| compound | space group | system | theory | remark | volume [Å³/atom] | measured |
|---|---|---|---|---|---|---|
| V2CuS4 | Imm2, orthorhombic | at 5 GPa | r²SCAN+D3(BJ)-ATM | - | 16.8 | - |
| CuC2N3 | Cmcm, orthorhombic | -1% biaxial strain in the (010) plane | r²SCAN+D3(BJ) | doubtful: it relaxed to a cell whose proportions differ from the given one's by over 8% | 12.7 | - |
| SrMoF6 | P312, trigonal | - | r²SCAN | - | 16.8 | - |
| Al3BP4 | Pmm2, orthorhombic | - | r²SCAN | - | 18.1 | - |
| ordered SbTeI0.75Cl0.25 | Cm, monoclinic | - | r²SCAN+D3(BJ) | - | 35.8 | - |
| Mg2NbPd3 | P4/mmm, tetragonal | -1% biaxial strain in the (100) plane | MACE-MPA-0 (machine-learned potential) | - | 16.0 | - |
| LiScPtSn | F-43m, cubic | +2% biaxial strain in the (001) plane | r²SCAN | - | 17.4 | - |
| beta-TeO3 | - | +3% uniaxial strain along [0001] | MACE-MPA-0 (machine-learned potential) | - | 12.2 | unstrained TeO3 (R-3c): volume = 11.35 Å³/atom (diffraction) |
| η-AuSn4 | Ccce, orthorhombic | -1.6% uniaxial strain along [001] | r²SCAN | - | 25.4 | unstrained AuSn4 (Aea2): volume = 24.84 Å³/atom (diffraction) |
| A15 Nb3Ge | Pm-3n | +3% uniaxial strain along [001] | WC | - | 16.9 | unstrained Nb3Ge (Pm-3n): volume = 17.25 Å³/atom (diffraction) |
| ordered GaP0.75Sb0.25 | P3m1, trigonal | - | LDA | - | 21.4 | - |
| Na2Pb2Se3 | C2/m | - | BLYP | - | 35.5 | - |
| TiPtCu | P4/nmm, tetragonal | - | r²SCAN | - | 14.5 | - |
| Al2Te3 | Cm, monoclinic | - | GGA-PBEsol | - | 31.2 | - |
| ordered Ta0.5Nb0.5 | Cmme, orthorhombic | - | AM05 | - | 17.5 | - |
| Ba3SrGa4Si4 | P-6m2 | - | GGA-PBEsol | - | 25.2 | - |
| CaInAlCl5F | P1, triclinic | - | r²SCAN | - | 26.1 | - |
| SrCo3Ga2 | P6/mmm | - | r²SCAN | doubtful | 16.2 | - |
| Ta2W2CN3 | Pm, monoclinic | - | r²SCAN | - | 10.5 | - |
| 2H-BaNiO3 | - | +1.5% biaxial strain in the (10-10) plane | optB86b-vdW | - | 13.4 | unstrained BaNiO3 (P63/mmc): volume = 13.20 Å³/atom (diffraction) |
| Si5C | P-6m2, hexagonal | -2% uniaxial strain along [1-100] | HSE | - | 16.4 | - |
| SrCa2LaNi | P4/mmm, tetragonal | -1.5% biaxial strain in the (100) plane | vdW-DF-cx | - | 34.2 | - |
| MgHfF6 | Fm-3m, cubic | - | PET-MAD-S 1.6+D3(BJ) (machine-learned potential) | - | 15.6 | - |
| Ti2RuCu | P4/mmm, tetragonal | - | GAM | - | 14.7 | - |